Calculated properties

With PBE+D3, we obtain for BaCuSnS4 (space group I4mm) a computed energy band gap of 0.00 eV.
Calculations on Sr$_2$NiWO$_6$ (space group P4/mcc) with DFT-LDA (remark: not the ground state) yield a spin polarisation near the Fermi level of -30.70 % and a highest spin magnetic moment among all atomic sites of 0.886 μ_B. In the lab, Sr2NiWO6 (I4/m) shows an ordered moment of 1.9 μB (for Ni, give or take 0.2, at 1.5 K, by neutron diffraction, on a powder).
Calculations on AlCu (space group P4/mmm) with PBE+D3 (remark: without LO-TO splitting) yield an ω$_{max}$(Γ) of 277 cm-1.
With GGA-PBE, we obtain for wurtzite MgTe (space group P6$_3$mc) ((0001) plane strained biaxially by -1.5%) a strain energy per atom of 3.060 meV per atom and a half-trace of the in-plane stress tensor (compression negative) of -0.934 GPa.
Calculations on GaB$_5$N$_3$P$_3$ (space group P3m1) (at a pressure of 4.5 GPa) with GFN1-xTB (tight binding) yield a V/N of 9.8 Å³ per atom.
Calculations on MoGeSi (space group I4mm) ((001) plane strained biaxially by -3%) with GGA-PBEsol yield a computed energy band gap of 0.00 eV.
With GGA-PBE, we obtain for BaSrTi$_2$O$_6$ (space group Amm2) ((001) plane strained biaxially by +3%) a computed minimum direct energy gap of 2.271 eV. Measurements on BaSrTi2O6 (alloy, Pm-3m) find a smallest direct gap of 3.96 eV (film, optical transmittance).
Calculations on stannite Cu2CdSiTe4 (space group I-42m) (at 8 GPa) with GGA-PBEsol yield a unit cell dimension a of 5.881 Å, a unit-cell edge length c of 11.30 Å, a ρ of 6.611 g cm⁻³, an average nearest-neighbour interatomic distance of 2.484 Å, a shortest Cd–X distance (X in the first shell) of 2.703 Å and a longest Cd bond length in the first coordination shell of 2.703 Å. Experiment gives Cu2CdSiTe4 (stannite, I-42m) at ambient pressure a density of 5.86 g/cm³ (300 K, X-ray). Experiment gives Cu2CdSiTe4 (tetragonal, I-42m) at ambient pressure a = 6.073 Å.
Calculations on Ag$_2$CuTi (space group P4/mmm) (at a pressure of 16 GPa) with r²SCAN yield a computed energy band gap of 0.00 eV.
With GGA-PBEsol, we obtain for WS$_3$ (space group P4/ncc) (remark: doubtful) an electron effective mass of 0.39 mₑ.
Calculations on Pt$_2$Ni$_2$GeSi$_3$ (space group Pm) with GGA-PBE yield a unit cell dimension a of 5.388 Å, a lattice parameter b of 3.532 Å, a unit-cell edge length c of 5.980 Å, a ρ of 9.696 g cm⁻³, an average nearest-neighbour interatomic distance of 2.371 Å and a cell angle beta (conventional cell) of 90.24 deg.
With SevenNet-0 (machine-learned potential), we obtain for Au5FBr4 (space group I4/mmm) (remark: doubtful: it relaxed to a cell whose proportions differ from the given one's by over 8%) a V/N of 25.6 Å³ per atom.
Calculations on BiFeO$_3$ (space group R3c) ((0001) plane strained biaxially by -1%) with HSEsol (remark: not the ground state) yield a highest spin magnetic moment among all atomic sites of 3.989 μ_B. When unstrained BiFeO3 (R3c) is measured, the ordered moment is 3.75 μB (for Fe).
Calculations on ScAlB2N4 (space group P3m1) with PBE+D3(BJ) yield a ρ of 3.053 g cm⁻³, an average nearest-neighbour interatomic distance of 1.755 Å, a unit cell dimension a of 2.672 Å, a unit-cell edge length c of 13.16 Å and an average of the 3 shortest interatomic distances from the Sc site of 2.068 Å.
Calculations on MoReSSe$_3$ (space group P3m1) with PBE+D3(BJ) yield a V/N of 18.9 Å³ per atom.
Calculations on Pd$_2$GeSi (space group P2$_1$/m) ((001) plane strained biaxially by +1.2%) with PET-OMat-S (machine-learned potential) yield a V/N of 16.0 Å³ per atom.
Calculations on Cr$_2$Te$_3$ (space group R$\bar{3}$) ((11$\bar{2}$0) plane strained biaxially by -0.5%) with GGA-PBEsol yield an ε$_⊥$ (normal to the (11$\bar{2}$0) plane) of 0.355 %.
With GGA-PBE, we obtain for CoSbO$_4$ (space group I$\bar{4}$m2) ((100) plane strained biaxially by -0.8%) a density of states N(E) averaged over approximately E$_F$ ± 0.2 eV of 0.360 states/eV per atom, a spin polarisation near the Fermi level of -52.03 %, a strain energy per atom of 1.810 meV per atom and a half-trace of the in-plane stress tensor (compression negative) of -2.719 GPa.
Calculations on Mg$_3$ZnS$_2$Se$_2$ (space group P3m1) (with the lattice vectors of Cd$_3$ZnS$_2$Se$_2$) with GGA-PBEsol yield an average nearest-neighbour interatomic distance of 2.509 Å and an average of the 4 shortest interatomic distances from the Mg site of 2.553 Å.
Calculations on Fe$_8$Co$_5$Pd$_3$ (space group Cmm2) ((001) plane strained biaxially by +1.5%) with GGA-PBE yield a longest Fe bond length in the first coordination shell of 3.039 Å and an ε$_⊥$ (normal to the (001) plane) of -1.375 %.
With GGA-PBEsol, we obtain for PbVCSn (space group Pmm2) (at 10 GPa) a density of states N(E) averaged over approximately E$_F$ ± 0.2 eV of 0.567 states/eV per atom.
With PET-OMAD-S (machine-learned potential), we obtain for LaIr2 (space group Fd-3m) (-3% biaxial strain in the (001) plane) a V/N of 18.3 Å³ per atom. As measured, unstrained LaIr2 (Fd-3m) has a volume of 18.92 Å³/atom (diffraction).
With WC, we obtain for MnCo$_2$NiAl$_4$ (space group Pmmm) (P4/mmm site ordering) a density of states N(E) averaged over approximately E$_F$ ± 0.4 eV of 0.553 states/eV per atom, a spin polarisation near the Fermi level of -25.51 % and a highest spin magnetic moment among all atomic sites of 1.404 μ_B.
With PET-OMAD-S (machine-learned potential), we obtain for ScInN$_2$ (space group C2/m) a formation enthalpy of -0.94 eV per atom.